Within PBE, zinc-blende BeO (+0.8% biaxial strain in the (111) plane) is found to have a mean atomic volume of 7 A^3/atom. When unstrained BeO (P63mc) is measured, the volume is 6.90 Å³/atom (diffraction). orthorhombic VTa2NbO8 [#35] (-1% biaxial strain in the (001) plane) was studied in SevenNet-0 (machine-learned potential), where its mean atomic volume equals 12 A^3/atom. Within LDA, trigonal ordered CdSe0.75Te0.25 [#156] (remark: doubtful: the gap is so narrow that the bands may be crossed or inverted) is found to have a computed energy band gap of 0.1 eV. Within LDA, orthorhombic HAlO2 [#36] (+1.6% biaxial strain in the (010) plane, other dimensions held) is found to have a strain energy of 5.533 meV per atom and a mean in-plane normal stress in the tension-positive convention of 7.033 GPa. cubic NaH [#225] (+2% biaxial strain in the (001) plane) was studied in LDA, where its mean atomic volume equals 13 A^3/atom. As measured, unstrained NaH (Fm-3m) has a volume of 14.53 Å³/atom (diffraction). Na3FeP2O8 [C2/c] was studied in PBE+U, where its mean atomic volume equals 12 A^3/atom. Within r2SCAN, orthorhombic TiNbGe2Si2 [#22] is found to have a theoretical density of 6.261 g/cm³, a mean NN distance of 2.586 Å, an a of 4.895 Å, a b-axis length of 8.496 Å, a lattice parameter c of 8.730 Å and a ⟨d_NN⟩ (Nb site, 10-fold coordination) of 2.747 Å. Within BLYP, orthorhombic RuNbO4 [#65] (at 10 GPa) (remark: doubtful) is found to have a maximum site-projected spin moment of 0.000 μ_B. Within PBEsol, rhombohedral BiFeO3 [#161] (at 10 GPa) is found to have a maximum site-projected spin moment of 3.588 μ_B. Experimentally, BiFeO3 (R3c) at ambient pressure has an ordered moment of 3.8 μB (for Fe, approximate). BaSrHfSnO6 [F-43m] was studied in PBE, where its mean atomic volume equals 14 A^3/atom. tetragonal CsO2 (-3.6% biaxial strain in the (001) plane) was studied in PET-OMAD-S (machine-learned potential) (remark: without LO-TO splitting), where its highest optical phonon frequency at Γ equals 1184 cm⁻¹. Experimentally, unstrained CsO2 (I4/mmm) has a highest zone-centre phonon of 1136 cm⁻¹ (single crystal, Raman). Within PBEsol, tetragonal Mg2PdZn [#123] (+1% uniaxial strain along [001]) (remark: doubtful) is found to have a ⟨v_F⟩ of 9.406 10⁵ m/s.